Simulation summary

Compound, Space group, System, Functional, Remark, Result, expt.
tetragonal calcium thioaluminate, No. 97, -, PBEsol, without LO-TO splitting, top zone-centre optical mode 508 1/cm, -
Y2Co6Al3B, P-6m2, -3% uniaxial strain along [0001], PBEsol, -, V/N 13.3 A^3/atom, -
CoAuCu4, Pmmm, -, PET-OMat-S (machine-learned potential), -, lowest optical phonon frequency at Γ (imaginary shown as negative) 65.19 1/cm, -
MgMoN2, P63/mmc, +3% shear strain between [11-20] and [0001], AM05, -, strain energy 4.765 meV atom⁻¹; shear stress τ 5.312 GPa, -
trigonal BaAl₂Zr₂O₈ (barium aluminum zirconium oxide), No. 147, -, PBEsol, -, compression modulus 72 GPa, -
orthorhombic C₂H₄S₂, No. 33, +1.5% shear deformation between [010] and [100], rVV10, doubtful: the cell may not be fully relaxed, strain energy 0.031 meV atom⁻¹, -
orthorhombic MgBi₂O₆ (magnesium bismuth oxide), No. 65, -, MACE-MPA-0 (machine-learned potential), -, "G_Hill 51.14 GPa; Young's modulus (Voigt–Reuss–Hill average) 133.5 GPa; total energy with respect to the P42/mnm-ordered phase 45.40 meV atom⁻¹; Hill-averaged Poisson ratio 0.305; longitudinal wave velocity of the polycrystalline aggregate 4.995 km s⁻¹; speed of sound (shear waves, polycrystal) 2.645 km s⁻¹", -
monoclinic Cu₂CdSnSeTe₃, No. 8, -, PBEsol, -, calculated band gap E_g 0.00 eV, -
HCl, Fm-3m, at 1.5 GPa, r2SCAN+rVV10, -, V/N 11.1 A^3/atom, HCl (Cmc21) at ambient pressure: volume = 19.77 Å³/atom (diffraction)
orthorhombic K₂BaIrO₅ (potassium barium iridium oxide), No. 71, (001)-plane biaxial strain: +1%, LAK, -, N(E) within ~0.2 eV of E_F 0.688 states/eV per atom, -
cubic TCNE, No. 215, -, HSE06+D3(BJ), -, compression modulus 348 GPa, -
monoclinic K₄CuAgSbBi, No. 8, +0.5% [001] uniaxial strain, PET-OMAD-S (machine-learned potential), -, strain energy 0.044 meV atom⁻¹; stress along the uniaxial loading direction (positive for tension) 0.088 GPa, -
B2 VRu, No. 221, initial space group P4/mmm, PET-OMat-S (machine-learned potential), -, "Hill-averaged Poisson ratio 0.363; longitudinal wave velocity of the polycrystalline aggregate 5.850 km s⁻¹; speed of sound (shear waves, polycrystal) 2.716 km s⁻¹; elastic Debye temperature θ_D 381.7 K", -
trigonal ZrSnS₂Te₂, No. 164, -, rev-vdW-DF2, -, reflectivity R(λ = 589 nm) 43.99 %; index of refraction n for 589 nm light 3.813; optical extinction coefficient at a wavelength of 589 nm 2.016; index of refraction n for 193 nm light 1.121; optical extinction coefficient at a wavelength of 193 nm 2.299, -
trigonal MgCdZn₄Se₆ (magnesium cadmium zinc selenide), No. 156, -, PBEsol, -, E_f -0.72 eV/atom, -
tetragonal intermetallic TaRu₈, No. 139, -, SevenNet-0 (machine-learned potential), -, E_f -0.06 eV/atom, -